Simulation summary

In experiments on GeTe (R3m) at ambient pressure, the shear modulus is 20 GPa (resonant ultrasound spectroscopy at room temperature) and the Young's modulus is 50.9 GPa (resonant ultrasound spectroscopy at room temperature). Within PBEsol, alpha-GeTe (at 4 GPa) is found to have a G_VRH of 46.51 GPa, a VRH-averaged elastic modulus E of 112.9 GPa, a C11 of 136.2 GPa, a C12 of 26.56 GPa, a C13 of 44.86 GPa and a C33 of 90.82 GPa.
AlGa₂InP₄ in P-42m, No. 111 was studied in PBEsol, where its G_VRH equals 44.21 GPa, its VRH-averaged elastic modulus E equals 112.0 GPa, its C11 equals 118.4 GPa, its C12 equals 59.28 GPa and its C13 equals 59.76 GPa.
In experiments on HLi (Fm-3m) at ambient pressure, the shear modulus is 35.9 GPa (polycrystal, 298 K, 6Li isotope, ultrasound), the Young's modulus is 77.6 GPa (powder, ultrasonic pulse-echo), the C11 is 65.31 GPa (single crystal, 298 K, natural Li isotopes, adiabatic), the C12 is 15 GPa (single crystal, ultrasonic) and the C44 is 47.2 GPa (0 K, adiabatic, 7Li isotope). Within PBEsol, HLi in Fm-3m, No. 225 (at 5 GPa) is found to have a G_VRH of 56.41 GPa, a VRH-averaged elastic modulus E of 125.6 GPa, a C11 of 132.2 GPa, a C12 of 15.06 GPa and a C44 of 55.02 GPa.
N₃VW₂ in P-6m2, No. 187 was studied in PET-OMat-S (machine-learned potential), where its G_VRH equals 173.2 GPa, its VRH-averaged elastic modulus E equals 443.8 GPa, its C11 equals 595.3 GPa, its C12 equals 186.2 GPa, its C13 equals 203.6 GPa and its C33 equals 666.0 GPa.
CdS₂Zn in P3m1, No. 156 was studied in PBEsol, where its G_VRH equals 23.34 GPa, its VRH-averaged elastic modulus E equals 62.73 GPa, its C11 equals 95.70 GPa, its C12 equals 51.41 GPa and its C13 equals 46.24 GPa.
AsPY₂ in P4/mmm, No. 123 was studied in PET-OMAD-S (machine-learned potential), where its G_VRH equals 49.53 GPa, its VRH-averaged elastic modulus E equals 122.7 GPa, its maximum phonon frequency at Γ (simulation cell) equals 246.4 1/cm, its YAs–YP mixing energy (Fm-3m endmembers as reference) equals 7.717 meV per atom, its ν_H equals 0.238 and its polycrystalline P-wave velocity equals 5.297 km s⁻¹.
Experiment gives CaMg2Sb2 (P-3m1) a longitudinal speed of sound of 4.33 km/s (polycrystal) and a transverse speed of sound of 2.716 km/s (polycrystal). Within PET-OMAD-S (machine-learned potential), CaMg2Sb2 in C2/m is found to have a G_VRH of 26.56 GPa, a VRH-averaged elastic modulus E of 65.18 GPa, a ν_H of 0.227, a polycrystalline P-wave velocity of 4.345 km s⁻¹, a polycrystalline shear wave velocity of 2.582 km s⁻¹ and a θ_D^el of 281.3 K.
Within PBEsol, Al₂NP in R3m, No. 160 is found to have a G_VRH of 51.34 GPa, a VRH-averaged elastic modulus E of 133.6 GPa, a C11 of 173.1 GPa, a C12 of 63.01 GPa, a C13 of 70.00 GPa and a C33 of 277.1 GPa.
Within PET-OMAD-S (machine-learned potential), OsTe₂ in Pa-3, No. 205 is found to have a G_VRH of 81.67 GPa, a VRH-averaged elastic modulus E of 203.2 GPa, a C11 of 261.5 GPa, a C12 of 68.02 GPa, a C44 of 72.93 GPa and a ν_H of 0.244.
GeSi in P-3m1, No. 164 was studied in PBEsol, where its G_VRH equals 53.07 GPa, its VRH-averaged elastic modulus E equals 130.7 GPa, its C11 equals 159.3 GPa, its C12 equals 49.97 GPa, its C13 equals 31.52 GPa and its C33 equals 185.6 GPa.
NbTa in Pm-3m, No. 221 was studied in PET-OMAD-S (machine-learned potential), where its G_VRH equals 20.14 GPa, its VRH-averaged elastic modulus E equals 57.98 GPa, its maximum phonon frequency at Γ (simulation cell) equals 196.1 1/cm, its enthalpy of mixing ΔH_mix with respect to pure Im-3m niobium and Im-3m tantalum equals 2.625 meV per atom, its ν_H equals 0.440 and its polycrystalline P-wave velocity equals 3.800 km s⁻¹.
Within SevenNet-l3i5 (machine-learned potential), C₃HfTa₂ in I4/mmm, No. 139 is found to have a G_VRH of 163.4 GPa, a VRH-averaged elastic modulus E of 411.8 GPa, a C11 of 495.3 GPa, a C12 of 240.2 GPa, a C13 of 123.9 GPa and a C33 of 608.6 GPa.
Within PET-MAD-S 1.6 (machine-learned potential), RuTi in Pm-3m, No. 221 (on the lattice of RuAl) is found to have a G_VRH of 131.8 GPa, a VRH-averaged elastic modulus E of 337.6 GPa, a C11 of 528.4 GPa, a C12 of 120.7 GPa, a C44 of 97.70 GPa and a ν_H of 0.281.
Within PET-OMAD-S (machine-learned potential), cubic Laves phase Pd₂Sr in Fd-3m, No. 227 is found to have a G_VRH of 35.16 GPa, a VRH-averaged elastic modulus E of 93.37 GPa, a C11 of 125.1 GPa, a C12 of 73.01 GPa, a C44 of 43.00 GPa and a ν_H of 0.328.
Within PBEsol, CdZn2S3 in I-4m2 is found to have a G_VRH of 26.85 GPa, a VRH-averaged elastic modulus E of 71.64 GPa, a C11 of 115.2 GPa, a C12 of 37.28 GPa and a C13 of 61.56 GPa.
In the lab, BrLi (Fm-3m) shows a shear modulus of 15.06 GPa (rock salt, 295 K, Hill average of single-crystal elastic constants, ultrasonic pulse), a Young's modulus of 37.67 GPa (NaCl structure, polycrystal, 298 K, Voigt-Reuss-Hill average of single-crystal constants, from single-crystal elastic constants), a C11 of 39.37 GPa (NaCl structure, single crystal, 298 K, adiabatic, ultrasonic), a C12 of 18.8 GPa (rock salt, single crystal) and a C44 of 19.1 GPa (rock salt, single crystal). Within PBEsol, NaCl-type BrLi is found to have a G_VRH of 19.15 GPa, a VRH-averaged elastic modulus E of 47.09 GPa, a C11 of 53.15 GPa, a C12 of 16.94 GPa and a C44 of 19.88 GPa.
Within RPBE, AlGa2 in Fm-3m is found to have a G_VRH of 2.01 GPa, a VRH-averaged elastic modulus E of 5.96 GPa, a C11 of 52.57 GPa, a C12 of 43.78 GPa, a C44 of 1.12 GPa and a ν_H of 0.479.
Within PET-OMAD-S (machine-learned potential), rhombohedral FLaO is found to have a G_VRH of 81.04 GPa, a VRH-averaged elastic modulus E of 195.4 GPa, a C11 of 274.3 GPa, a C12 of 8.54 GPa, a C13 of 72.15 GPa and a C33 of 153.3 GPa.
Within PBEsol, Au2Pb in Fd-3m is found to have a G_VRH of 23.03 GPa, a VRH-averaged elastic modulus E of 64.41 GPa, a C11 of 129.7 GPa, a C12 of 93.42 GPa, a C44 of 27.03 GPa and a ν_H of 0.398.
As₃GaIn₂ in I-4m2, No. 119 was studied in PET-OMAD-S (machine-learned potential), where its G_VRH equals 27.73 GPa, its VRH-averaged elastic modulus E equals 71.42 GPa, its C11 equals 99.01 GPa, its C12 equals 25.29 GPa, its C13 equals 44.05 GPa and its C33 equals 80.04 GPa.
AuInSn in P4/nmm, No. 129 was studied in SevenNet-0 (machine-learned potential), where its G_VRH equals 5.68 GPa, its VRH-averaged elastic modulus E equals 16.41 GPa, its C11 equals 56.48 GPa, its C12 equals 46.29 GPa, its C13 equals 41.77 GPa and its C33 equals 61.32 GPa.
Within PET-OMAD-S (machine-learned potential), AlNb in I4₁/amd, No. 141 is found to have a G_VRH of 56.47 GPa, a VRH-averaged elastic modulus E of 148.6 GPa, a C11 of 185.6 GPa, a C12 of 145.9 GPa, a C13 of 71.23 GPa and a C33 of 261.7 GPa.
AlBP2 in P-4m2 was studied in PBEsol, where its G_VRH equals 74.60 GPa, its VRH-averaged elastic modulus E equals 184.2 GPa, its maximum phonon frequency at Γ (simulation cell) equals 665.8 1/cm, its ν_H equals 0.234, its polycrystalline P-wave velocity equals 9.032 km s⁻¹ and its polycrystalline shear wave velocity equals 5.319 km s⁻¹.
Pb₃S₄Sc in Pm-3m, No. 221 was studied in PET-OMAD-S (machine-learned potential), where its G_VRH equals 25.23 GPa, its VRH-averaged elastic modulus E equals 66.79 GPa, its maximum phonon frequency at Γ (simulation cell) equals 185.2 1/cm, its ν_H equals 0.324, its polycrystalline P-wave velocity equals 3.730 km s⁻¹ and its polycrystalline shear wave velocity equals 1.904 km s⁻¹.